DFT results

Within PET-OMAD-S (machine-learned potential), VGe2Sb in #160 is found to have an elastic constant C44 of 31.19 GPa, a Poisson's ratio (Hill average) of 0.354, a longitudinal speed of sound in a polycrystal of 4.012 km/s, a transverse speed of sound in a polycrystal of 1.908 km/s and an elastic Debye temperature of 239.1 K.

ScGaIn2O6 in R3 was studied in LDA, where its elastic constant C44 equals 72.53 GPa, its highest zone-centre vibration of the computed cell equals 636.1 cm⁻¹, its Poisson's ratio (Hill average) equals 0.329, its longitudinal speed of sound in a polycrystal equals 6.766 km/s, its transverse speed of sound in a polycrystal equals 3.419 km/s and its elastic Debye temperature equals 508.5 K.

Within SevenNet-0 (machine-learned potential), Nb3Mo3N4 in #99 is found to have an elastic constant C44 of 13.34 GPa.

Al2S3 in #167 was studied in MACE-MPA-0 (machine-learned potential), where its elastic constant C44 equals 42.25 GPa, its Poisson's ratio (Hill average) equals 0.290, its longitudinal speed of sound in a polycrystal equals 7.602 km/s, its transverse speed of sound in a polycrystal equals 4.131 km/s and its elastic Debye temperature equals 527.7 K.

chalcopyrite CuInSe2 was studied in PBE (remark: doubtful), where its elastic constant C44 equals 29.87 GPa, its Poisson's ratio (Hill average) equals 0.325, its longitudinal speed of sound in a polycrystal equals 3.853 km/s, its transverse speed of sound in a polycrystal equals 1.961 km/s and its elastic Debye temperature equals 222.5 K. As measured, it has a Poisson's ratio of 0.35 (polycrystal, 295 K, from pulse-echo speeds of sound), a longitudinal speed of sound of 4.143 km/s (polycrystal, 295 K, ultrasonic pulse-echo), a transverse speed of sound of 1.982 km/s (polycrystal, 295 K, ultrasonic pulse-echo) and a Debye temperature of 221.9 K (chalcopyrite).

NiAl7 in #139 was studied in MACE-MPA-0 (machine-learned potential), where its elastic constant C44 equals 23.71 GPa.

Within GFN1-xTB (tight binding), InGaN2 in P3m1 is found to have an elastic constant C44 of 31.31 GPa.

Within MACE-MPA-0 (machine-learned potential), Ti3Co3Ge2Si in #189 is found to have an elastic constant C44 of 109.3 GPa and a Poisson's ratio (Hill average) of 0.327.

PdNi2 in #164 was studied in MEAM (force field), where its elastic constant C44 equals 64.18 GPa, its Poisson's ratio (Hill average) equals 0.329, its longitudinal speed of sound in a polycrystal equals 5.343 km/s, its transverse speed of sound in a polycrystal equals 2.695 km/s and its elastic Debye temperature equals 387.9 K.

Within PBEsol, ilmenite-type CaSnO3 is found to have an elastic constant C44 of 55.41 GPa, a Poisson's ratio (Hill average) of 0.297, a longitudinal speed of sound in a polycrystal of 6.280 km/s, a transverse speed of sound in a polycrystal of 3.377 km/s and an elastic Debye temperature of 468.0 K. As measured, CaSnO3 (orthorhombic, Pnma) has a longitudinal speed of sound of 6.97 km/s (polycrystal) and a transverse speed of sound of 4.02 km/s (polycrystal).

Within MACE-MPA-0 (machine-learned potential), Al2AsSb in #160 is found to have an elastic constant C44 of 24.63 GPa, a Poisson's ratio (Hill average) of 0.301, a Vickers hardness (empirical estimate) of 4.190 GPa, a longitudinal speed of sound in a polycrystal of 4.970 km/s, a transverse speed of sound in a polycrystal of 2.651 km/s and an elastic Debye temperature of 296.3 K.

Within PET-OMat-S (machine-learned potential), AlVC2 in #186 is found to have an elastic constant C44 of 68.53 GPa.